{"formula": "ordered CuGa0.5Al0.5O2", "sg": "P2/m", "xc": "PBE+D3", "average volume per atom [Å³/atom]": 11}
{"formula": "orthorhombic perovskite barium titanate", "case": "at p = 6 GPa", "xc": "PBE", "lattice constant a [Å]": 3.968, "unit cell dimension b [Å]": 5.677, "unit-cell edge length c [Å]": 5.696, "calculated density [g/cm³]": 6.036, "mean nearest-neighbour (NN) spacing [Å]": 2.078, "minimum first-shell distance around O [Å]": 1.877, "observed": "BaTiO3 (Amm2): a = 3.99, b = 5.669, c = 5.682 Å (diffraction, on the paper's own axes); BaTiO3 (tetragonal, P4mm) at ambient pressure: density = 6000 kg/m³"}
{"formula": "Zr2TiSSe5", "sg": "Cm", "case": "at p = 2 GPa", "xc": "r2SCAN+D3(BJ)", "distance from Se to its farthest first-shell neighbor [Å]": 2.678, "volume strain ε_V [%]": -5.042}
{"formula": "PdS2", "sg": "P-3m1", "case": "at 3 GPa", "xc": "PW91", "computed energy band gap [eV]": 0.0, "observed": "PdS2 (Pbca) at ambient pressure: band gap = 0.7 eV"}
{"formula": "InSbSeTe2", "case": "2D slab, using the BiSbSeTe2 cell parameters", "xc": "PBEsol", "remark": "without LO-TO splitting", "highest optical phonon frequency at Γ [cm-1]": 178}
{"formula": "Al7Ga2P3As6", "sg": "Cm", "case": "uniaxially strained by -4.5% along [100]", "xc": "PBEsol", "average volume per atom [Å³/atom]": 22}
{"formula": "ZrCu", "sg": "Pm-3m", "case": "-0.75% biaxial strain in the (001) plane", "xc": "LDA", "N(E) within ~0.2 eV of E_F [states/eV per atom]": 1.279, "average electron speed at the Fermi level [10⁵ m/s]": 3.234, "strain energy per atom [meV per atom]": -0.088, "mean biaxial stress (tension positive) [GPa]": -0.172}
{"formula": "WZ indium arsenide", "case": "(0001) in-plane biaxial strain of -3%", "xc": "GFN1-xTB (tight binding)", "average volume per atom [Å³/atom]": 27, "observed": "unstrained InAs (F-43m): volume = 27.79 Å³/atom (diffraction)"}
{"formula": "CuAu-ordered In0.5Ga0.5P", "xc": "HSE06@PBE", "computed direct band gap [eV]": 1.754, "observed": "In0.5Ga0.5P (alloy, F-43m): band gap = 1.92 eV (298 K, totally disordered alloy, near 1:1 Ga:In)"}
{"formula": "tantalum niobium vanadium nitride TaNb3VN5", "sg": "Cm", "case": "(001) in-plane biaxial strain of -3.6%", "xc": "r²SCAN", "average volume per atom [Å³/atom]": 10}
{"formula": "trigonal Te", "sg": "P3221", "case": "+1.6% uniaxial strain along [1-100]", "xc": "PBEsol", "lattice constant a [Å]": 4.361, "unit-cell edge length c [Å]": 5.935, "calculated density [g/cm³]": 6.567, "mean nearest-neighbour (NN) spacing [Å]": 2.906, "minimum first-shell distance around Te [Å]": 2.904, "distance from Te to its farthest first-shell neighbor [Å]": 2.910, "observed": "unstrained Te (hexagonal, P3121): a = 4.457, c = 5.927 Å, density = 6.2316 g/cm³ (298 K, X-ray density)"}
{"formula": "TiRu3O8", "sg": "C2/m", "case": "-1% uniaxial strain along [001]", "xc": "optB88-vdW", "average volume per atom [Å³/atom]": 11}
{"formula": "Ba3CaSb2O", "sg": "P4/mmm", "xc": "PBEsol", "average volume per atom [Å³/atom]": 39}
{"formula": "TiHfCN", "sg": "Cm", "xc": "PBE", "enthalpy of formation [eV/atom]": -1.4}
{"formula": "TiVGeSi3", "sg": "C2", "case": "uniaxially strained by -1.2% along [100]", "xc": "PBE", "average volume per atom [Å³/atom]": 14}
{"formula": "AlB2N3", "sg": "R32", "xc": "rVV10", "average volume per atom [Å³/atom]": 10}